In experiments on SnZnCu2Se4 (I-4), the thermal conductivity is 3.3 W/(m K) (300 K) and the thermal conductivity is 3.2 W/(m K). We ran r2SCAN meta-GGA on kesterite SnZnCu2Se4 and found that its lowest zone-center optical phonon frequency (negative if imaginary) is 60.96 cm⁻¹, its average lattice thermal conductivity at 300 K is 7.075 W m-1 K-1, its in-plane (⊥ c) lattice thermal conductivity at 300 K is 6.937 W m-1 K-1, its κ_ph ∥ c at 300 K is 7.352 W m-1 K-1 and its orientation-averaged phonon thermal conductivity at 300 K for isotopically pure material is 7.146 W m-1 K-1.

We ran DFT-LDA on In3Au6Nb2Ta (Cmmm) and found that its average DOS within approximately ±0.4 eV of the Fermi level is 0.466 states/eV per atom.

We ran BEEF-vdW on AlRuBiLaO6 (R3) (pressurized to 12 GPa) and found that its average DOS within approximately ±0.2 eV of the Fermi level is 0.435 states/eV per atom, its electron spin polarization in an energy window around E_F is -94.04 % and its largest atomic spin magnetic moment is 0.724 μ_B.

When Ag2Rh3Sb (P-3m1) ((0001)-plane biaxial strain: -2.4%) is calculated with HSE06 hybrid DFT, the calculated electronic band gap is 0.0 eV.

We ran PET-MAD-S 1.6 (machine-learned potential) on Al2SrS4 (I422) and found that its formation energy from the elements is -1.7 eV atom⁻¹.

When ordered Zn0.5Cd0.5O (P4/mmm) (+2.4% [001] uniaxial strain) is calculated with PBEsol+U, the average volume per atom is 11 Å³/atom.

We ran r2SCAN meta-GGA on Ag3Ni2 (R-3m) (remark: without LO-TO splitting) and found that its ω_max(Γ) is 230 cm⁻¹.

When CuYSrSe3 (Cmcm) is calculated with r2SCAN meta-GGA, the average volume per atom is 25 Å³/atom.

We ran DFT-LDA on BiAl2SbTe4 (P2/m) (pressurized to 3 GPa) and found that its average DOS within approximately ±0.2 eV of the Fermi level is 0.424 states/eV per atom.

We ran AM05 on CaNiSiGe2 (I4mm) (on the lattice of CaPtSiGe2) and found that its average DOS within approximately ±0.2 eV of the Fermi level is 0.386 states/eV per atom.

We ran r2SCAN meta-GGA on AlCo3V2 (P4/mmm) and found that its magnetic moment is 0.7 Bohr magnetons per atom.

When InPtTi (P63/mmc) is calculated with r2SCAN meta-GGA, the unit cell dimension a is 4.618 angstrom, the lattice parameter c is 5.629 angstrom, the density is 11.43 g cm⁻³ and the mean nearest-neighbour distance is 2.716 angstrom.